Simulation summary

| formula | symmetry | system | method | remark | result | observed |
|---|---|---|---|---|---|---|
| MnAu<sub>2</sub>Ga | #225 | with the lattice vectors of MnCu<sub>2</sub>Ga | DFT (PBEsol) | - | total magnetic moment per atom 0.83 μB per atom | - |
| SrB<sub>2</sub>Se<sub>4</sub> | #66 | - | mBJ | doubtful | directional harmonic mean hole mass ⟨1/m<sub>h</sub>*⟩⁻¹ 0.700 m_0 | - |
| MgInAlSe<sub>4</sub> | #82 | - | PET-OMat-S (machine-learned potential) | - | wavenumber of the lowest-lying optical phonon at the Brillouin zone centre (negative if imaginary) 68.43 cm^-1; lattice thermal conductivity (κ<sub>xx</sub> + κ<sub>yy</sub> + κ<sub>zz</sub>)/3 at 300 K 5.314 W m-1 K-1; lattice thermal conductivity perpendicular to the c axis at 300 K 4.633 W m-1 K-1; κ<sub>ph</sub> ∥ c at 300 K 6.676 W m-1 K-1; isotropic average of the lattice thermal conductivity tensor at 300 K in the absence of isotopic disorder 5.417 W m-1 K-1 | - |
| InGaY<sub>2</sub>N<sub>4</sub> | #160 | - | r²SCAN+rVV10+SOC | - | volume 15.7 Å3/atom | - |
| NbSeS<sub>4</sub> | #15 | - | rev-vdW-DF2 | doubtful: the cell and its end members may not have kept one structure | enthalpy of mixing ΔH<sub>mix</sub> from the C2 end members SeS<sub>2</sub> and NbS<sub>2</sub> 122.4 meV/atom | - |
| NiCu2Sn2 | P-6m2 | +2.4% shear strain between [1-100] and [0001] | MACE-MPA-0 (machine-learned potential) | - | wavenumber of the lowest-lying optical phonon at the Brillouin zone centre (negative if imaginary) 68.40 cm^-1 | - |
| Pt<sub>3</sub>TeS<sub>5</sub> | #8 | -1.5% axial strain in the [010] direction | r²SCAN+D3(BJ) | - | d<sub>max</sub> from Pt to its first coordination shell 2.639 Å; mean transverse normal strain 0.935 % | - |
| K<sub>2</sub>CdO<sub>2</sub> | #139 | - | MACE-MPA-0 (machine-learned potential) | - | polycrystalline shear modulus in the Voigt-Reuss-Hill approximation 13.41 GPa; VRH Young's modulus 34.71 GPa; elastic constant C<sub>11</sub> 41.01 GPa; elastic constant C<sub>12</sub> 14.89 GPa; elastic constant C<sub>13</sub> 17.58 GPa; elastic constant C<sub>33</sub> 85.72 GPa | - |
| BeHg<sub>3</sub>S<sub>2</sub>Se<sub>2</sub> | #42 | under biaxial strain of +1% in the (001) plane | DFT (r2SCAN) | - | calculated energy band gap 0.55 eV | - |
| Nb<sub>3</sub>V<sub>2</sub>Cr | #65 | under biaxial strain of +1.2% in the (001) plane | DFT (PBEsol) | without LO-TO splitting | highest Γ-point phonon frequency 263 cm^-1 | - |
| Lu<sub>3</sub>InO<sub>4</sub>F<sub>4</sub> | #1 | - | DFT (PBEsol) | - | CBM effective mass 0.49 m_0 | - |
| ZnGa<sub>2</sub>S<sub>2</sub>Te<sub>2</sub> | #5 | - | r²SCAN+D3(BJ)-ATM | - | wavenumber of the lowest-lying optical phonon at the Brillouin zone centre (negative if imaginary) 68.54 cm^-1; ε<sub>∞</sub> (isotropic average) 7.307; polarization-averaged long-wavelength refractive index 2.703 | - |
| Zr3Pt4Sb4 | I-42m | - | DFT (PBEsol) | - | ε(0) 19.9 | - |
| TaMoC<sub>2</sub> | #174 | with the lattice vectors of TaNbC<sub>2</sub> | SOGGA | - | calculated energy band gap 0.00 eV | - |
| CuTaO<sub>3</sub> | #12 | - | M06-SX | - | calculated energy band gap 3.48 eV | CuTaO3 (R-3c): band gap 2.23 eV (powder, diffuse reflectance) |
| BaNiRhGe2 | I-4m2 | - | SevenNet-l3i5 (machine-learned potential) | doubtful: it relaxed to a cell whose proportions differ from the given one's by over 8% | elastic constant C<sub>44</sub> 22.65 GPa; ν<sub>VRH</sub> 0.328; longitudinal wave speed c<sub>L</sub> in a polycrystal 3.235 km/s; transverse elastic wave velocity in the polycrystal 1.637 km/s; Debye temperature from elastic constants 196.8 K | - |